Simulation summary

LDA gives In<sub>5</sub>Sn in R32, #155 (under biaxial strain of +2% in the (0001) plane, other dimensions fixed) (remark: doubtful: the k-mesh, or the interpolation on it, may be too coarse) a DOS near E<sub>F</sub> (about ±0.2 eV) of 0.496 states/eV per atom.

r2SCAN gives Zn4Hg2SeSTe4 in C2 a hole effective mass (harmonic mean over directions) of 0.166 m_e.

PBEsol predicts that Ga<sub>3</sub>LuO<sub>6</sub> in Cm, #8 has a calculated smallest direct gap of 2.462 eV.

HSE06@PBE predicts that MoO<sub>3</sub> in Pna2<sub>1</sub>, #33 (+0.75% [001]/[010] shear strain) has a calculated band gap of 3.18 eV. As measured, unstrained MoO3 (orthorhombic alpha-MoO3, Pnma) has a band gap of 3.2 eV.

PET-OMAD-S (machine-learned potential) predicts that K<sub>4</sub>AgAlSn<sub>2</sub> in C2/m, #12 has a bulk modulus K of 15 GPa.

PET-OMat-S (machine-learned potential) gives GaB<sub>2</sub>N<sub>2</sub>P in P3m1, #156 (at 5 gigapascals) a min. optical phonon freq. at Γ (imag. as negative) of 115.4 cm-1.

PBEsol predicts that NiAuPd2In2 in P3m1 (on the lattice of NiAuCu2In2) has a DOS near E<sub>F</sub> (about ±0.2 eV) of 0.407 states/eV per atom.

PBE predicts that GaSb-I (+1% (001) biaxial strain) has a strain energy per atom of 1.240 meV/atom and an avg. in-plane stress (+ = tension) of 0.728 GPa.

PET-OMAD-S (machine-learned potential) predicts that InAlAsSb in R3m, #160 ([0001] axis strained by -1.5%, remaining dimensions unchanged) (remark: without LO-TO splitting) has a maximum zone-center phonon frequency (no LO-TO splitting) of 349 cm-1.

PBEsol gives corundum-type Cr<sub>2</sub>O<sub>3</sub> (-2% (10-10) biaxial strain) a maximum local spin moment of 2.495 μ_B, a strain energy per atom of 7.813 meV/atom and an avg. in-plane stress (+ = tension) of -6.445 GPa. As measured, unstrained Cr2O3 (corundum, R-3c) has an ordered moment of 2.76 μB (for Cr, extrapolated to 0 K).

PBE predicts that a nanosheet of Ga<sub>4</sub>Te<sub>2</sub>SeS (uniaxially strained by +1% along a shortest lattice vector) (remark: doubtful) has an electron affinity (EA) of 4.06 eV.

PW91 gives Cu<sub>4</sub>SiCO<sub>6</sub> in C2, #5 (at 8 gigapascals) a calculated band gap of 1.47 eV.

optB88-vdW gives GeSc<sub>4</sub>Te<sub>7</sub> in P-3m1, #164 an atomic volume of 29.9 Å³ per atom.

HSEsol gives Cr<sub>4</sub>OTe<sub>3</sub>Cl<sub>4</sub> in Pmm2, #25 a magnetic moment of 1.10 μB/atom.

PBE+D3 predicts that MgHgS<sub>2</sub> in R3m, #160 (uniaxial [11-20] strain of -1.6%) has a strain energy per atom of 0.808 meV/atom and a uniaxial normal stress (compression negative) of -0.668 GPa.

MACE-MPA-0 (machine-learned potential) predicts that AgGaTe2 in I-42d has an atomic volume of 31.8 Å³ per atom. Measurements on it find a volume of 29.51 Å³/atom (diffraction).